Calculated properties

When a substitutional sodium impurity at the barium site (20-fold site) in orthorhombic Ba2SiO4 (Pnma, no. 62) (substituted fraction x = 1/8) is calculated with GGA-PBEsol, the calculated widest band gap in the vicinity of the Fermi level is 4.549 eV and the calculated HOMO-LUMO gap is 0.000 eV.
When the neutral lithium interstitial in trigonal KBaVF6 (P3m1, no. 156) (periodic cell with 27 atoms) is calculated with PBE0, the calculated widest band gap in the vicinity of the Fermi level is 2.630 eV, the calculated HOMO-LUMO gap is 0.479 eV, the net spin magnetic moment per cell is 7 μB and the largest atomic spin magnetic moment is 2.193 μB.
When clinoenstatite-type MgGeO3 is calculated with DSH, the calculated widest band gap in the vicinity of the Fermi level is 6.574 eV and the calculated HOMO-LUMO gap is 6.574 eV. When MgGeO3 (Pbca) is measured, the optical gap is 5.68 eV (polycrystal, 295 K, diffuse reflectance).
When LaBi2O4I (P4/mmm) is calculated with DD-r2SCANH, the calculated widest band gap in the vicinity of the Fermi level is 2.419 eV and the calculated HOMO-LUMO gap is 2.419 eV.
When a substitutional rhodium impurity at the indium site in orthorhombic InS (Rh doping level: 6.25%) is calculated with GGA-PBEsol, the calculated widest band gap in the vicinity of the Fermi level is 0.226 eV and the calculated HOMO-LUMO gap is 0.226 eV. Experimentally, undoped InS (orthorhombic, Pnnm) has a band gap of 1.9 eV.
We ran HSE06 on a neutral tin-on-calcium antisite defect in trigonal Ca6Sn2O (P-3m1, no. 164) (periodic cell with 27 atoms) and found that its calculated widest band gap in the vicinity of the Fermi level is 0.271 eV and its calculated HOMO-LUMO gap is 0.271 eV.
When a neutral platinum monovacancy in trigonal HfPtS2Se2 (P3m1, no. 156) (periodic cell with 24 atoms) is calculated with r²SCAN, the calculated widest band gap in the vicinity of the Fermi level is 0.418 eV and the calculated HOMO-LUMO gap is 0.418 eV.
We ran r²SCAN on monoclinic ordered BeGeP0.5As1.5 (C2, no. 5) and found that its calculated widest band gap in the vicinity of the Fermi level is 0.931 eV and its calculated HOMO-LUMO gap is 0.931 eV.